Computed values

formula, symmetry, case, method, remark, result, experiment
CeAu2Si2, I4/mmm, -, SevenNet-0 (machine-learned potential), -, atomic volume 19.3 A^3/atom, volume = 19.16 Å³/atom (diffraction)
cadmium manganese selenide CdMnSe2, Cm, -0.8% equibiaxial strain in (001), LDA, doubtful, orientationally averaged effective hole mass (harmonic average) 0.673 mₑ, -
CsNaMgCdBi2, Pmm2, -, HSE06, -, calculated direct band gap 0.288 eV, -
Co4Ni intermetallic, Immm, -1% equibiaxial strain in (100), vdW-DF-cx, -, electronic DOS in a window of about ±0.2 eV centered on the Fermi energy 1.087 states/eV per atom; spin polarisation in the vicinity of the Fermi level -70.29 %; maximum local spin moment 1.573 μB, -
C16H28N2O2Hg, C2, -, LDA, doubtful: it includes the strain energy of another functional's geometry, formation enthalpy -0.24 eV/atom, -
VCoGe, P4/nmm, -, WC, -, min. optical phonon freq. at Γ (imag. as negative) 110.4 1/cm, -
RuRh2In3 intermetallic, I4/mmm, +0.75% equibiaxial strain in (001), PET-MAD-S 1.6 (machine-learned potential), -, atomic volume 16.6 A^3/atom, -
CoPdAu2In, P3m1, -, AM05, doubtful: it includes the strain energy of another functional's geometry, formation enthalpy 0.09 eV/atom, -
zirconium molybdenum germanide Zr2MoGe6, C222, -, r2SCAN+SOC, -, electronic DOS in a window of about ±0.2 eV centered on the Fermi energy 0.264 states/eV per atom, -
Fe5MnPt6 intermetallic, Immm, -, PBEsol, not the ground state, "crystal density 15.40 g/cm³; mean NN distance 2.636 Å; lattice constant a 3.815 Å; unit-cell parameter b 7.428 Å; c 11.45 Å; ⟨dNN⟩ (Mn site, 12-fold coordination) 2.691 Å", -
PaRu2In intermetallic, Fm-3m, +0.8% equibiaxial strain in (001), rVV10, "doubtful: the average over energy may be far from the value at the Fermi level itself, and can even change the other way", electronic DOS in a window of about ±0.2 eV centered on the Fermi energy 1.004 states/eV per atom; avg. Fermi velocity vF 1.365 10⁵ m/s, -
MgI2, -, sheet, MS2, -, ionization energy 6.74 eV, -